Calculated properties

| Crystal | Space group | System | Theory | Remark | Result | experimental value |
|---|---|---|---|---|---|---|
| SiC | P3m1 | -1.2% (10-10) biaxial strain | GFN1-xTB (tight binding) | - | average volume per atom 11.1 Å³ per atom | unstrained SiC (R3m): volume = 10.35 Å³/atom (diffraction) |
| InN | P-6m2 | - | GGA-PBEsol | - | density of electronic states g(E) within roughly 0.2 eV on either side of the Fermi level 0.166 states/eV per atom; average Fermi velocity 4.086 10⁵ m/s; relative energy vs. the wurtzite polymorph 540.9 meV/atom | - |
| orthorhombic ZnSiN2 | Pna21 | - | GLLB-SC | - | m_e* 0.33 m_e | - |
| IrMo2Al | P4/mmm | - | SCAN | - | density of electronic states g(E) within roughly 0.2 eV on either side of the Fermi level 0.524 states/eV per atom; average Fermi velocity 3.061 10⁵ m/s | - |
| AlAs | - | - | GGA-PBE | - | theoretical E_g 1.50 eV | band gap = 2.13 eV (zincblende, 300 K) |
| ScGa2AlO6 | Cm | +4.5% biaxial strain in the (001) plane | DFT-LDA | doubtful | harmonic average of the effective mass of holes over crystal directions 1.139 m_e; total energy per atom referenced to zero strain 42.97 meV/atom | - |
| alpha-quartz SiO2 | P3121 | -1% biaxial strain in the (0001) plane | non-SCC DFTB (tight binding) | - | average volume per atom 12.1 Å³ per atom | unstrained SiO2 (P3221): volume = 13.03 Å³/atom (diffraction) |
| ordered W0.5Mo0.5 | Amm2 | +1.5% [010] uniaxial strain | PET-OMat-S (machine-learned potential) | - | average volume per atom 16.1 Å³ per atom | - |
| Y3Al2InN6 | P31m | - | GGA-PBEsol | - | lowest optical phonon frequency at Γ (imaginary shown as negative) 116.2 1/cm; direction-averaged optical dielectric constant 6.688; orientationally averaged refractive index in the long-wavelength limit 2.586 | - |
| Sr2WReO6 | Fm-3m | - | GGA-PBEsol | - | density of electronic states g(E) within roughly 0.2 eV on either side of the Fermi level 0.301 states/eV per atom | - |
| SrTiO3 | Amm2 | - | PBE+U | doubtful | average volume per atom 12.4 Å³ per atom | SrTiO3 (Pm-3m): volume = 11.91 Å³/atom (diffraction) |
| Li2BiNbO6 | R3 | +1% (10-10) biaxial strain | MACE-MPA-0+D3(BJ) (machine-learned potential) | - | total energy per atom referenced to zero strain 1.521 meV/atom; mean biaxial stress (tension positive) 2.127 GPa | - |